Simulation summary

Crystal  Symmetry  System  Method  Remark  Result  experiment
calcite-type manganous carbonate  -  temperature: 300  Boltzmann equation in r2SCAN+U  without scattering by spins  r2SCAN+U direction-averaged lattice thermal conductivity κL at room temperature 6.65 W/mK; κ_lat along the lowest-conductivity axis (T = 300 K, BTE, r²SCAN+U) 6.53 W/mK; ratio of κph along the most conductive direction to that along the least conductive (300 K, Boltzmann equation, r²SCAN+U) 1.03  thermal conductivity = 3.85 W/(m K) (polycrystal, 97% dense, 304 K, measured on a machined disk)
LaMoO3  Pnma  temperature: 300  Boltzmann equation in r2SCAN+U  without scattering by spins  r2SCAN+U direction-averaged lattice thermal conductivity κL at room temperature 5.24 W/mK; κ_lat along the lowest-conductivity axis (T = 300 K, BTE, r²SCAN+U) 5.01 W/mK; ratio of κph along the most conductive direction to that along the least conductive (300 K, Boltzmann equation, r²SCAN+U) 1.08  -
MgV4O10  Amm2  temperature: 300  Boltzmann equation in r2SCAN+U  without scattering by spins  r2SCAN+U direction-averaged lattice thermal conductivity κL at room temperature 2.90 W/mK; ratio of κph along the most conductive direction to that along the least conductive (300 K, Boltzmann equation, r²SCAN+U) 2.18  -
Fe2WO6  No. 136  temperature: 300  Boltzmann equation in r2SCAN+U  without scattering by spins  r2SCAN+U direction-averaged lattice thermal conductivity κL at room temperature 7.37 W/mK; κ_lat along the lowest-conductivity axis (T = 300 K, BTE, r²SCAN+U) 6.81 W/mK; ratio of κph along the most conductive direction to that along the least conductive (300 K, Boltzmann equation, r²SCAN+U) 1.12  -
normal spinel dimagnesium titanate  No. 227  temperature: 300  Boltzmann equation in r2SCAN+U  -  r2SCAN+U direction-averaged lattice thermal conductivity κL at room temperature 28.48 W/mK; κ_lat along the lowest-conductivity axis (T = 300 K, BTE, r²SCAN+U) 28.48 W/mK; ratio of κph along the most conductive direction to that along the least conductive (300 K, Boltzmann equation, r²SCAN+U) 1.00; mean relative phonon linewidth at room temperature (r2SCAN+U) 0.9 %; off-diagonal share of the phonon thermal conductivity at room temperature in an r2SCAN+U BTE calculation 3.00 %  -
NiV4(PO4)6  No. 2  temperature: 300  Boltzmann equation in r2SCAN+U  without scattering by spins  r2SCAN+U direction-averaged lattice thermal conductivity κL at room temperature 3.44 W/mK; κ_lat along the lowest-conductivity axis (T = 300 K, BTE, r²SCAN+U) 2.66 W/mK; ratio of κph along the most conductive direction to that along the least conductive (300 K, Boltzmann equation, r²SCAN+U) 1.59  -
Ni34Zr3O40  No. 139  -  Boltzmann equation in r2SCAN+U  without scattering by spins  r2SCAN+U direction-averaged lattice thermal conductivity κL at room temperature 12.9 W/mK  -
La2CoO4  P42/ncm  temperature: 300  Boltzmann equation in r2SCAN+U  without scattering by spins  r2SCAN+U direction-averaged lattice thermal conductivity κL at room temperature 2.50 W/mK; κ_lat along the lowest-conductivity axis (T = 300 K, BTE, r²SCAN+U) 2.51 W/mK; ratio of κph along the most conductive direction to that along the least conductive (300 K, Boltzmann equation, r²SCAN+U) 1.00  -
Li3Cr2VO6  No. 12  temperature: 300  Boltzmann equation in r2SCAN+U  without scattering by spins  r2SCAN+U direction-averaged lattice thermal conductivity κL at room temperature 9.30 W/mK; κ_lat along the lowest-conductivity axis (T = 300 K, BTE, r²SCAN+U) 5.73 W/mK; ratio of κph along the most conductive direction to that along the least conductive (300 K, Boltzmann equation, r²SCAN+U) 1.99  -
Mn3Cr(PO4)4  No. 1  temperature: 300  Boltzmann equation in r2SCAN+U  without scattering by spins  r2SCAN+U direction-averaged lattice thermal conductivity κL at room temperature 5.87 W/mK; κ_lat along the lowest-conductivity axis (T = 300 K, BTE, r²SCAN+U) 5.52 W/mK; ratio of κph along the most conductive direction to that along the least conductive (300 K, Boltzmann equation, r²SCAN+U) 1.11  -
Li5VSi2O8  No. 4  temperature: 300  Boltzmann equation in r2SCAN+U  without scattering by spins  r2SCAN+U direction-averaged lattice thermal conductivity κL at room temperature 5.26 W/mK; κ_lat along the lowest-conductivity axis (T = 300 K, BTE, r²SCAN+U) 4.27 W/mK; ratio of κph along the most conductive direction to that along the least conductive (300 K, Boltzmann equation, r²SCAN+U) 1.35  -
Cu3SiO5  No. 12  temperature: 300  Boltzmann equation in r2SCAN+U  without scattering by spins  r2SCAN+U direction-averaged lattice thermal conductivity κL at room temperature 4.35 W/mK; κ_lat along the lowest-conductivity axis (T = 300 K, BTE, r²SCAN+U) 2.57 W/mK; ratio of κph along the most conductive direction to that along the least conductive (300 K, Boltzmann equation, r²SCAN+U) 2.76  -